DFT results

When trigonal magnesium tin nitride (P3m1) is calculated with GGA-PBE, the bulk modulus is 114 GPa. We ran GGA-PBEsol on monoclinic Bi₂GeSnTe₅ (Cm) (+1.2% [100] uniaxial strain) and found that its volume is 32.7 Å³ per atom. When rhombohedral Ag₃Cu₃Al₂ intermetallic (R3̄m) is calculated with r²SCAN (remark: doubtful: it includes the strain energy of another functional's geometry), the energy of formation is -0.02 eV per atom. We ran LDA on MoCo2Al (Fm-3m) (-1.5% uniaxial strain along [001]) and found that its density is 8.360 g/cm³, its mean distance to the nearest neighbour is 2.495 Å, its shortest distance from Al to its first shell of neighbours is 2.495 Å, its longest distance from Al to its first shell of neighbours is 2.495 Å and its mean transverse strain is 0.749 %. When cassiterite (tin dioxide) is calculated with r²SCAN (remark: without LO-TO splitting), the top optical phonon is 765 cm⁻¹. Measurements on it find a highest zone-centre phonon of 779.5 cm⁻¹ (rutile, powder, 80 K, Raman spectroscopy). We ran GGA-PBE on tetragonal Ni₄AgAuSn₂ intermetallic (P4/mmm) and found that its volume is 14.9 Å³ per atom. When Mg2CdZn5O8 (Cm) (-0.5% biaxial strain in the (001) plane) is calculated with r²SCAN, the hole mass (harmonic mean over directions) is 0.887 m_e, the energy relative to the unstrained cell is 0.343 meV/atom and the mean in-plane stress, positive in tension is -0.831 GPa. When eta2-AlCu (C2/m) (+1.2% (001) biaxial strain) is calculated with LDA, the computed band gap is 0.00 eV. In experiments on unstrained AlCu (C2/m), the band gap is 0 eV (metallic, no gap). When cubic strontium stannate is calculated with GGA-PBEsol, the volume is 13.4 Å³ per atom. Experimentally, SrSnO3 (Pnma) has a volume of 13.07 Å³/atom (diffraction). We ran LDA (VWN) on tetragonal Co₃Pt₂Ni₃ intermetallic (P4̄m2) (+1.6% (001) biaxial strain) and found that its net moment is 0.94 μB per atom. When orthorhombic MnCoPtNi intermetallic (Pmmm) is calculated with GGA-PBEsol, the density of states within about 0.2 eV of the Fermi level is 1.297 states/eV per atom, the mean Fermi velocity is 2.395 10⁵ m/s, the spin polarisation near the Fermi level is -2.89 % and the largest spin moment on one atom is 3.145 μB. When monoclinic ordered NaTa₀.₅Nb₀.₅O₃ (C2) is calculated with r²SCAN (remark: doubtful), the mean electron mass is 3.16 electron masses. We ran WC on tetragonal BaCa₂PbSe (barium calcium lead selenide) (P4/mmm) (remark: without LO-TO splitting) and found that its top optical phonon is 295 cm⁻¹. When tetragonal zinc phosphide (-0.8% [100] uniaxial strain) is calculated with GGA-PBE, the energy relative to the unstrained cell is 0.474 meV/atom and the uniaxial stress, positive in tension is -0.822 GPa. When trigonal Ge₂Si (P3m1) is calculated with GGA-PBEsol, the elastic constant C33 is 166.5 GPa and the elastic constant C44 is 48.38 GPa. We ran r2SCAN+D3(BJ) on trigonal ordered AlTe₀.₂₅Se₀.₅S₀.₂₅ (P3m1) (+1.6% [11̄00] uniaxial strain) and found that its mean electron mass is 0.46 electron masses. We ran PBE+D4 on trigonal ordered GaTe₀.₂₅Se₀.₇₅ (P3m1) and found that its hole mass (harmonic mean over directions) is 0.145 m_e. We ran GGA-PBE on cubic rubidium tin bromide (Pm3̄m) (-1% (111) biaxial strain) (remark: without LO-TO splitting) and found that its top optical phonon is 40 cm⁻¹. We ran GGA-PBE on tetragonal PbZrSe₃ (lead zirconium selenide) (P4mm) and found that its energy of formation is -0.85 eV per atom. We ran EAM (force field) on orthorhombic CoNiCu₂ intermetallic (Cmmm) and found that its volume is 11.4 Å³ per atom. When trigonal ordered In₀.₇₅Ga₀.₂₅Se₀.₇₅S₀.₂₅ (P3m1) (+1.5% (0001) biaxial strain) is calculated with PET-MAD-S 1.6+D3(BJ) (machine-learned potential), the energy relative to the unstrained cell is 3.553 meV/atom and the mean in-plane stress, positive in tension is 1.346 GPa. When hexagonal ordered In₀.₂₅Ga₀.₇₅N (P6̄m2) (constrained to the InAl₃N₄ lattice) is calculated with HSE06@PBE, the computed smallest direct gap is 2.424 eV. In experiments on In0.25Ga0.75N (alloy, wurtzite, P63mc), the band gap is 2.71 eV (film, spectroscopic ellipsometry). We ran r2SCAN+rVV10 on rock-salt cadmium sulfide and found that its computed band gap is 0.71 eV. Experiment gives CdS (P63mc) a band gap of 2.42 eV (bulk). We ran GGA-PBEsol on a two-dimensional crystal of W₂MoS₆ (tungsten molybdenum sulfide) (+1.6% in-plane uniaxial strain perpendicular to the shortest lattice vector) and found that its ionization potential is 5.84 eV.